Calculated properties

C15 Cr₂Nb in Fd3̄m was studied in vdW-DF-cx, where its energy of formation equals 0.0 eV per atom. As measured, it has a formation enthalpy of -5 kcal/mol, or -0.0723 eV/atom (298 K). Within HSE06 hybrid DFT, WCl4 in C2/m is found to have a volume of 29 Å³ per atom. Mn₅O₁₂Si₃ garnet was studied in r2SCAN+D4, where its volume equals 10 Å³ per atom. Measurements on it find a volume of 10.40 Å³/atom (diffraction). Sr-122 in I4/mmm was studied in MS2 (remark: without LO-TO splitting), where its top optical phonon equals 268 cm⁻¹. In experiments on SrFe2As2 (I4/mmm), the highest zone-centre phonon is 264 cm⁻¹ (tetragonal ThCr2Si2 type, 300 K, polarized Raman scattering).